Computed values

[r²SCAN] PbBiO2I (Cmcm): average volume per atom = 22.9 Å³/atom
[HSE] LaF3 (P63/mmc): average volume per atom = 13.8 Å³/atom; vs experiment: volume 13.70 Å³/atom (diffraction)
[r²SCAN] YFeAl (R-3m): average volume per atom = 18.5 Å³/atom
[r²SCAN] ZrFeP (Pnma), no spin: average volume per atom = 13.8 Å³/atom
[optB86b-vdW] TlGaCl4 (I41/a): average volume per atom = 29.1 Å³/atom
[r²SCAN] Sr3Rh4As4 (R3): average volume per atom = 24.9 Å³/atom
[GGA-PBE] Sr4HfN4 (Cmcm), no spin: average volume per atom = 20.0 Å³/atom
[PBE0] HeSiO2 (P3121): average volume per atom = 10.4 Å³/atom